We ran r²SCAN on the (001) surface of Ta3N5 in Cmcm (15.5 Å film) and found that its electron affinity is 3.40 eV.
When a sheet of Ga1 In1 Se1 Te1 is calculated with DFT-LDA (remark: doubtful), the electron affinity is 4.87 eV.
When CdTe (F-43m) is measured, the electron affinity is 4.28 eV. We ran PBE0@PBE on a (10-10)-oriented surface of wurtzite cadmium telluride in P6_3mc, hexagonal (8.1 Å thin film) and found that its electron affinity is 3.45 eV.
When a sheet of SnSSe in P3m1 (3 layers) is calculated with DFT-LDA (remark: doubtful), the electron affinity is 5.41 eV.
Measurements on ZnSe (F-43m) find an electron affinity of 4.09 eV (approximate value). When a (10-10)-oriented surface of wurtzite zinc selenide in P6_3mc, hexagonal (6.9 Å thin film) is calculated with HSE06@PBE, the electron affinity is 3.46 eV.
As measured, SiO2 (amorphous) has an electron affinity of 0.9 eV (298 K). We ran GGA-PBEsol on a (0001)-oriented surface of α-quartz silica in P3_121, trigonal (10.9 Å thin film) and found that its electron affinity is 4.65 eV.
We ran r²SCAN on a (010)-oriented surface of N2 O1 Si1 Ti1 in Cc, monoclinic (5.8 Å thin film) and found that its electron affinity is 3.09 eV.
We ran GGA-PBEsol on a (110)-oriented surface of C2 Ge1 Si3 in C222_1, orthorhombic (9.1 Å thin film) and found that its electron affinity is 4.29 eV.